Calculated properties

strontiofluorite (strontium fluoride) was studied in GGA-PBE, where its low-frequency dielectric constant equals 7.6. In the lab, it shows a static permittivity of 6.45 (single crystal, 300 K, at 8.5 GHz). Within GGA-PBEsol, MgZnO2 [Pmmn] (+1% biaxial strain in the (010) plane) is found to have a low-frequency dielectric constant of 17.4. Within GGA-PBE, disilicon dinitride oxide [Cmc2_1, orthorhombic] (uniaxial strain ∥ [001]: +1%, transverse dimensions constant) is found to have a low-frequency dielectric constant of 6.3. In the lab, unstrained Si2N2O (Cmc21) shows a static permittivity of 4.8 (ceramic, at 10 GHz). ZrLi2TeO6 [R3, rhombohedral] was studied in GGA-PBE, where its low-frequency dielectric constant equals 22.7. Within GGA-PBE, ordered HfSn0.5Si0.5O4 [Cmm2, orthorhombic] is found to have a low-frequency dielectric constant of 24.5. Within GGA-PBEsol, In2ScYN4 [R-3m, rhombohedral] (-4.5% strain applied along the [11-20] axis) is found to have a low-frequency dielectric constant of 48.7. ordered ZnS0.5Se0.5 [R3m, rhombohedral] (-1.2% strain applied along the [0001] axis) was studied in GGA-PBEsol, where its low-frequency dielectric constant equals 9.6. Within GGA-PBE, cesium hexachlorotitanate [Fm-3m, cubic] is found to have a low-frequency dielectric constant of 7.1. Within GGA-PBE, Nowotny–Juza lithium zinc phosphide (ε_biax = -1% in the (001) plane) is found to have a low-frequency dielectric constant of 15.7. Measurements on unstrained LiZnP (zincblende, F-43m) find a static permittivity of 9.6. Within GGA-PBE, Ba2ZrHfO6 [P4/mmm] is found to have a low-frequency dielectric constant of 57.9. ordered Ge0.75Si0.25O2 [Cmmm, orthorhombic] (ε_biax = +2% in the (001) plane) was studied in GGA-PBEsol, where its low-frequency dielectric constant equals 15.3. Within GGA-PBEsol, ordered In0.5Al0.5N [P3m1, trigonal] (+1.5% strain applied along the [1-100] axis) (remark: doubtful) is found to have a low-frequency dielectric constant of 11.1. AgAlS2 [P3m1] (+1% uniaxial strain along [1-100]) was studied in GGA-PBEsol, where its low-frequency dielectric constant equals 20.3. Within GGA-PBEsol, yttrium orthoaluminate [R-3c, rhombohedral] (+1% biaxial strain in (0001), no Poisson relaxation) is found to have a low-frequency dielectric constant of 70.2. Experimentally, unstrained YAlO3 (Pnma) has a static permittivity of 16 (298 K). Within GGA-PBEsol, HfZrO4 [I-4m2] is found to have a low-frequency dielectric constant of 14.1. Measurements on Hf0.5Zr0.5O2 (alloy) find a static permittivity of 61 (10 nm film, 1 kHz, zero bias, oxygen-deficient (0.1 s ozone dose), mixed orthorhombic/tetragonal, small-signal capacitance). Within GGA-PBE, ordered Sc0.5In0.5N [P3m1, trigonal] (ε_biax = +1.2% in the (0001) plane) is found to have a low-frequency dielectric constant of 13.8. Within GGA-PBE, silicon dioxide [C2, monoclinic] is found to have a low-frequency dielectric constant of 3.5. As measured, SiO2 (amorphous, fused silica) has a static permittivity of 3.75 (293 K). ordered CuIn0.5Al0.5O2 [P2/m, monoclinic] was studied in GGA-PBE (remark: doubtful), where its low-frequency dielectric constant equals 9.8. Within GGA-PBE, CaF2 [P42/mnm] (+3.6% biaxial strain in the (001) plane, other dimensions held) is found to have a low-frequency dielectric constant of 7.1. Experiment gives unstrained CaF2 (Fm-3m) a static permittivity of 6.64 (303 K). Within GGA-PBEsol, Y2O3 [P6/mmm] (started as P321) is found to have a low-frequency dielectric constant of 11.1. Experimentally, Y2O3 (Ia-3) has a static permittivity of 15 (approximate value). β1-ThK2F6 was studied in r²SCAN, where its low-frequency dielectric constant equals 8.0. Within r²SCAN, SrPbTi2O6 [Pmm2] (+1.5% shear strain between [001] and [100]) is found to have a low-frequency dielectric constant of 91.2. Measurements on unstrained SrPbTi2O6 (alloy, P4mm) find a static permittivity of 813 (298 K, dielectric measurement at 100 Hz). Within GGA-PBE, hafnium orthosilicate [F-43m, cubic] (ε_biax = +1% in the (001) plane) is found to have a low-frequency dielectric constant of 3.9. Experiment gives unstrained HfSiO4 (amorphous) a static permittivity of 11. Within GGA-PBEsol, SbNbO4 [Pna21] (-0.5% biaxial strain in the (001) plane) is found to have a low-frequency dielectric constant of 64.1. Within GGA-PBEsol, NaNO2 [Imm2] (+1.6% uniaxial strain along [001], other dimensions held) is found to have a low-frequency dielectric constant of 5.0. Experiment gives unstrained NaNO2 (Imm2) a static permittivity of 8. Within r²SCAN, AlScYN3 [P3m1, trigonal] is found to have a low-frequency dielectric constant of 38.8. zinc-blende aluminum nitride (+1.5% strain applied along the [111] axis) was studied in PBE+D4, where its low-frequency dielectric constant equals 8.5. As measured, AlN (F-43m) has a static permittivity of 8.07 (film, from the ellipsometric dielectric function). ordered Ga0.4Al0.6P [I-4m2, tetragonal] (at a pressure of 1.5 GPa) was studied in GGA-PBE, where its low-frequency dielectric constant equals 11.2. MgCdZn2Se4 [Cm] was studied in GGA-PBEsol (remark: doubtful), where its low-frequency dielectric constant equals 9.6. demicheleite-(Cl) (bismuth sulfide chloride) was studied in PBE+D3(BJ), where its low-frequency dielectric constant equals 34.6. Within GGA-PBEsol, ZnCaCd2Mg2O6 [Cm, monoclinic] (remark: doubtful) is found to have a low-frequency dielectric constant of 8.6. Al2SeS [P-6m2] was studied in PBE+D3(BJ), where its low-frequency dielectric constant equals 8.3.